Simulation summary

- KScSTe in R3m, -0.75% uniaxial strain along [11-20]: DFT-PBE lattice constant a 4.053 Å, lattice constant c 23.48 Å, density 3.652 g/cm³, mean distance to the nearest neighbour 2.864 Å, shortest distance from S to its first shell of neighbours 2.662 Å, longest distance from S to its first shell of neighbours 2.676 Å
- FeSb2F12 in I-42d: PBE+U lattice constant a 7.883 Å, lattice constant c 16.16 Å
- Na2SrGeS4 in I-42m, no. 121, -1.5% strain applied along the [001] axis: DFT-r2SCAN lattice constant a 7.179 Å, lattice constant c 7.396 Å, density 2.914 g/cm³, mean distance to the nearest neighbour 2.445 Å, shortest distance from Ge to its first shell of neighbours 2.221 Å, longest distance from Ge to its first shell of neighbours 2.221 Å; vs observed: unstrained Na2SrGeS4 (trigonal, R3c): density = 2.998 g/cm³ (calculated from X-ray cell)
- TiSiC2 in P3m1, no. 156, P3m1 ordering, 25% unlike pairs: DFT-PBE lattice constant a 3.199 Å, lattice constant c 10.65 Å, density 3.517 g/cm³, mean distance to the nearest neighbour 1.946 Å
- La2Ag4TlCd in P4/mmm, no. 123: DFT-r2SCAN lattice constant a 5.094 Å, lattice constant c 7.265 Å, density 9.037 g/cm³, mean distance to the nearest neighbour 3.111 Å, shortest distance from Ag to its first shell of neighbours 3.093 Å, longest distance from Ag to its first shell of neighbours 3.755 Å
- ZnSiSb2 in P3m1, no. 156, +3.6% strain applied along the [0001] axis: DFT-PBE lattice constant a 4.291 Å, lattice constant c 7.349 Å, density 4.776 g/cm³, mean distance to the nearest neighbour 2.631 Å, shortest distance from Si to its first shell of neighbours 2.613 Å, longest distance from Si to its first shell of neighbours 2.725 Å
- CaDy2Cr2O7 in I4/mmm, no. 139: PBE+U lattice constant a 3.861 Å, lattice constant c 19.49 Å
- PtNi3Ge2Si2 in Pm, no. 6, (001) biaxial strain, ε = +4.5%: DFT-PBEsol lattice constant a 5.560 Å, lattice constant b 3.611 Å, lattice constant c 5.490 Å, density 8.626 g/cm³, mean distance to the nearest neighbour 2.343 Å, shortest distance from Si to its first shell of neighbours 2.253 Å
- ZrSi2O6 in C222, no. 21: DFT-PBE lattice constant a 5.211 Å, lattice constant b 9.974 Å, lattice constant c 6.042 Å, density 2.574 g/cm³, mean distance to the nearest neighbour 1.667 Å
- InGaAlN3 in Cmc21, no. 36: DFT-PBEsol lattice constant a 3.257 Å, lattice constant b 17.07 Å, lattice constant c 5.308 Å, density 5.707 g/cm³, mean distance to the nearest neighbour 1.936 Å, shortest distance from Al to its first shell of neighbours 1.877 Å
- ordered Ta0.5Nb0.5Co3 in P-6m2, no. 187, (0001) biaxial strain, ε = +2.4%: DFT-PBEsol lattice constant a 5.231 Å, lattice constant c 4.045 Å, density 10.87 g/cm³, mean distance to the nearest neighbour 2.493 Å, shortest distance from Nb to its first shell of neighbours 2.575 Å, longest distance from Nb to its first shell of neighbours 2.617 Å
- ordered CaW0.5Mo0.5O4 in C2, no. 5: DFT-PBE lattice constant a 11.44 Å, lattice constant b 6.560 Å, lattice constant c 4.971 Å, density 4.732 g/cm³, mean distance to the nearest neighbour 1.912 Å, β of the conventional cell 113.4 °
- ordered Sn0.5Ge0.5Se0.75Te0.25 in P4/mmm, no. 123, external pressure of 1 GPa: DFT-r2SCAN lattice constant a 5.877 Å, lattice constant c 5.935 Å, density 6.052 g/cm³, mean distance to the nearest neighbour 2.939 Å, shortest distance from Se to its first shell of neighbours 2.939 Å, longest distance from Se to its first shell of neighbours 2.968 Å
- ordered Hf0.5Zr0.25Ti0.25N in Pmm2, no. 25: DFT-PBE lattice constant a 3.185 Å, lattice constant b 4.493 Å, lattice constant c 6.354 Å, density 10.09 g/cm³, mean distance to the nearest neighbour 2.226 Å
- BaMn2Ga2O6 in I-42m, no. 121: PBE+U lattice constant a 10.29 Å, lattice constant c 7.453 Å
- RbGaCuN2 in P-4m2, no. 115: DFT (LDA) lattice constant a 3.656 Å, lattice constant c 6.166 Å, density 4.973 g/cm³, mean distance to the nearest neighbour 2.180 Å, shortest distance from Ga to its first shell of neighbours 1.992 Å, longest distance from Ga to its first shell of neighbours 1.992 Å
- Mn2AuZn in P4/mmm, no. 123: DFT-PBEsol lattice constant a 3.162 Å, lattice constant c 5.692 Å, density 10.86 g/cm³, mean distance to the nearest neighbour 2.630 Å
- Ba2SrHfTi2O9 in Cmmm, +2% biaxial strain in the (001) plane: DFT-r2SCAN lattice constant a 5.811 Å, lattice constant b 17.40 Å, lattice constant c 3.998 Å, density 6.413 g/cm³, mean distance to the nearest neighbour 2.166 Å, shortest distance from Sr to its first shell of neighbours 2.839 Å
- tungstia in Pm-3m, no. 221: DFT (LDA) (remark: doubtful) lattice constant a 3.764 Å; vs observed: a = 3.772 Å (powder)
- dimanganese antimonide in P4/nmm, no. 129, ferromagnetically ordered: DFT-PBEsol lattice constant a 3.872 Å, density 8.165 g/cm³; vs observed: Mn2Sb (C38 type, P4/nmm): a = 4.09, c = 6.57 Å; Mn2Sb (P4/nmm): density = 7 g/cm³
- AgBiNCl in R3m, no. 160: rev-vdW-DF2 lattice constant a 3.633 Å, lattice constant c 20.51 Å, density 7.785 g/cm³, mean distance to the nearest neighbour 2.517 Å
- ordered Mg0.5Zn0.5F2 in P-421m, no. 113, (001) biaxial strain, ε = +3%: DFT-PBE lattice constant a 4.886 Å, lattice constant c 6.142 Å, density 3.753 g/cm³, mean distance to the nearest neighbour 2.025 Å, shortest distance from F to its first shell of neighbours 2.015 Å, longest distance from F to its first shell of neighbours 2.122 Å
- ordered Mg0.75Zn0.25O in P4/mmm, no. 123, -1.5% strain applied along the [001] axis: DFT (LDA) lattice constant a 2.969 Å, lattice constant c 8.225 Å, density 4.632 g/cm³, mean distance to the nearest neighbour 2.050 Å, shortest distance from Mg to its first shell of neighbours 2.038 Å, longest distance from Mg to its first shell of neighbours 2.100 Å
- SnSiO4 in Cmmm, +1% biaxial strain in the (010) plane: DFT-PBEsol lattice constant a 6.342 Å, lattice constant b 6.422 Å, lattice constant c 2.987 Å, density 5.755 g/cm³, mean distance to the nearest neighbour 1.856 Å, shortest distance from Sn to its first shell of neighbours 2.040 Å
- PbSnI4 in R-3m, +1% biaxial strain in the (0001) plane: rev-vdW-DF2 lattice constant a 4.572 Å, lattice constant c 41.87 Å, density 5.480 g/cm³, mean distance to the nearest neighbour 3.233 Å, shortest distance from Sn to its first shell of neighbours 3.215 Å, longest distance from Sn to its first shell of neighbours 3.215 Å
- ordered AlSb0.75As0.25 in Amm2, no. 38, (001) biaxial strain, ε = +1.6%: DFT-PBE lattice constant a 4.391 Å, lattice constant b 8.781 Å, lattice constant c 12.02 Å, density 3.926 g/cm³, mean distance to the nearest neighbour 2.614 Å, shortest distance from Al to its first shell of neighbours 2.550 Å
- GePb5C5Sn in Cm, no. 8, (001) biaxial strain, ε = +1%: DFT-PBEsol lattice constant a 6.704 Å, lattice constant b 11.59 Å, lattice constant c 6.580 Å, density 8.872 g/cm³, mean distance to the nearest neighbour 2.290 Å, shortest distance from Ge to its first shell of neighbours 2.553 Å
- cubic rubidium tribromoplumbate: DFT-PBE lattice constant a 5.984 Å, density 4.125 g/cm³, mean distance to the nearest neighbour 3.240 Å, shortest distance from Rb to its first shell of neighbours 4.231 Å, longest distance from Rb to its first shell of neighbours 4.231 Å
- TaNbP2 in Pc, +1.5% biaxial strain in the (001) plane: DFT-PBEsol lattice constant a 4.758 Å, lattice constant b 4.758 Å, lattice constant c 6.051 Å, density 8.854 g/cm³, mean distance to the nearest neighbour 2.519 Å, shortest distance from P to its first shell of neighbours 2.518 Å
- In2GaAlSe6 in P-6m2, at 1.5 GPa: DFT-PBEsol lattice constant a 4.140 Å, lattice constant c 16.01 Å, density 5.593 g/cm³, mean distance to the nearest neighbour 2.545 Å, shortest distance from In to its first shell of neighbours 2.772 Å, longest distance from In to its first shell of neighbours 2.783 Å
- PdZnPb8 in C222, no. 21, (010) biaxial strain, ε = +2.4%: DFT-PBEsol lattice constant a 6.860 Å, lattice constant b 11.81 Å, lattice constant c 6.880 Å, density 10.90 g/cm³, mean distance to the nearest neighbour 2.900 Å, shortest distance from Pb to its first shell of neighbours 2.865 Å
- ordered Si0.5Ge0.5 in Pm, no. 6: DFT-PBE lattice constant a 6.522 Å, lattice constant b 3.953 Å, lattice constant c 6.846 Å, density 3.790 g/cm³, mean distance to the nearest neighbour 2.410 Å, β of the conventional cell 90.03 °